Computed values

| Crystal | Space group | Case | Theory | Remark | Result | experiment |
|---|---|---|---|---|---|---|
| MgSnSiO5 | Amm2 | - | DFT (PBEsol) | - | hole mass (harmonic mean over directions) 2.673 m_e | - |
| Mo4SSe7 | P3m1 | - | PBE+D3(BJ) | - | hole mass (harmonic mean over directions) 1.070 m_e | - |
| HfGeSi2O8 | Imm2 | - | AM05 | - | hole mass (harmonic mean over directions) 1.567 m_e | - |
| LaYSc2O6 | Fm-3m | cell parameters taken from LaYAl2O6 | DFT (PBE) | - | hole mass (harmonic mean over directions) 0.656 m_e | - |
| Ca2ZrTiO6 | P4/mmm | cell parameters taken from Pb2ZrTiO6 | DFT (PBEsol) | doubtful | hole mass (harmonic mean over directions) 1.292 m_e | - |
| Mo4SeTe7 | Pm | -0.8% biaxial strain in the (001) plane | SCAN | - | hole mass (harmonic mean over directions) 0.757 m_e | - |
| Ga2SeS | P-6m2 | (0001) plane strained biaxially by -3.6%, remaining dimensions unchanged | rev-vdW-DF2 | - | hole mass (harmonic mean over directions) 0.352 m_e; energy relative to the unstrained cell 26.77 meV/atom; mean in-plane stress, positive in tension -5.309 GPa | - |
| Al4Se3S | P3m1 | - | revPBE+D3(BJ) | - | hole mass (harmonic mean over directions) 0.476 m_e | - |
| B3N2P | Cm | - | rev-vdW-DF2 | - | hole mass (harmonic mean over directions) 0.405 m_e; shear modulus (Hill average) 103.7 GPa; Young's modulus (Hill average) 256.9 GPa; Poisson's ratio (Hill average) 0.238; longitudinal speed of sound in a polycrystal 10.73 km/s | - |
| InGa3TeSe3 | P3m1 | -1.6% biaxial strain parallel to (0001) | PBE+D3(BJ) | - | hole mass (harmonic mean over directions) 0.225 m_e | - |
| Sc2GaAlO6 | R3 | - | DFT-LDA | doubtful | hole mass (harmonic mean over directions) 2.427 m_e | - |
| orthorhombic GeS | Pnma | +2% biaxial strain in the (100) plane | DFT (PBEsol) | - | hole mass (harmonic mean over directions) 0.490 m_e | unstrained GeS (orthorhombic layered, Pnma): hole mass = 2.44 m_e (along c, 77 K, ARPES) |